Calculated properties

DFT (PBEsol) predicts that tetragonal Ga<sub>6</sub>NiCa [P4/mmm] has an energy of formation of -0.4 eV per atom.
DFT (LDA) gives YZn4In [Cmmm] (remark: doubtful: it includes the strain energy of another functional's geometry) an energy of formation of -0.3 eV per atom.
DFT (PBEsol) predicts that trigonal Fe<sub>2</sub>RuBi<sub>3</sub>O<sub>9</sub> [P-3m1] (remark: doubtful) has an energy of formation of -1.0 eV per atom.
DFT (PBEsol) predicts that tetragonal Cu<sub>2</sub>NaAsSe<sub>4</sub> [P-42m] has an energy of formation of -0.2 eV per atom.
DFT (PBEsol) gives orthorhombic GaK<sub>2</sub>BSe<sub>4</sub> [Ama2] an energy of formation of -0.7 eV per atom.
SevenNet-0 (machine-learned potential) predicts that tetragonal CuBa<sub>2</sub>H<sub>6</sub> [I4/mmm] has an energy of formation of -0.4 eV per atom.
hybrid DFT (HSE06) gives orthorhombic LuGeNO<sub>2</sub> [Imma] (remark: doubtful: it includes the strain energy of another functional's geometry) an energy of formation of -1.8 eV per atom.
DFT (PBEsol) gives Ni7Pt2 [P-31m] an energy of formation of 0.0 eV per atom.
BEEF-vdW gives cubic GaCo<sub>2</sub>V [Pm-3m] (remark: doubtful: it includes the strain energy of another functional's geometry) an energy of formation of -0.2 eV per atom. In the lab, GaCo2V (Fm-3m) shows a formation enthalpy of -113 kJ/mol (at 298 K, by direct synthesis calorimetry).
N12 gives tetragonal Al<sub>5</sub>CoMoTi<sub>3</sub> [P4mm] (remark: doubtful: it includes the strain energy of another functional's geometry) an energy of formation of -0.4 eV per atom.
hybrid DFT (HSE06) predicts that trigonal Sc<sub>2</sub>GeTe [P3m1] (P3m1 order with 38% unlike pairs) (remark: doubtful: it includes the strain energy of another functional's geometry) has an energy of formation of -1.1 eV per atom.
r²SCAN+D3(BJ) gives Mg3Zn3Se4Te2 [P3m1] (remark: doubtful: it includes the strain energy of another functional's geometry) an energy of formation of -1.0 eV per atom.
DFT (PBEsol) predicts that rhombohedral Al<sub>2</sub>CuAgHg<sub>4</sub> [R-3m] has an energy of formation of 0.1 eV per atom.
SevenNet-l3i5 (machine-learned potential) gives Ag6Si [R-3m] an energy of formation of 0.1 eV per atom.
DFT (r2SCAN) predicts that hexagonal PtZrSi [P6<sub>3</sub>mc] has an energy of formation of -1.1 eV per atom.
BEEF-vdW gives rhombohedral CuAu<sub>2</sub>Ge<sub>4</sub> [R-3m] an energy of formation of 0.1 eV per atom.
DFT (r2SCAN) predicts that orthorhombic Hg<sub>2</sub>CdMgS<sub>4</sub> [Pmm2] has an energy of formation of -0.7 eV per atom.
DFT (r2SCAN) predicts that trigonal Pd<sub>2</sub>PtCoSi<sub>5</sub> [P3m1] has an energy of formation of -0.3 eV per atom.
DFT (r2SCAN) gives monoclinic W<sub>5</sub>Ta<sub>2</sub>Ti [Pm] an energy of formation of 0.0 eV per atom.
r²SCAN+rVV10 predicts that 1T-TaTe2 [P-3m1] has an energy of formation of -0.4 eV per atom.
TPSS predicts that trigonal ZnPb<sub>2</sub>MgTe<sub>4</sub> [P3m1] (remark: doubtful: it includes the strain energy of another functional's geometry) has an energy of formation of -0.4 eV per atom.
DFT (PBEsol) gives hexagonal CaSrNI [P-6m2] an energy of formation of -1.3 eV per atom.
DFT (PBEsol) predicts that orthorhombic Al<sub>4</sub>AgPt<sub>2</sub>Ir [Pmmm] has an energy of formation of -0.7 eV per atom.
MACE-MPA-0 (machine-learned potential) predicts that tetragonal PdCo<sub>3</sub>Fe<sub>4</sub> [I4/mmm] (remark: doubtful: it relaxed to a cell whose proportions differ from the given one's by over 8%) has an energy of formation of 0.0 eV per atom.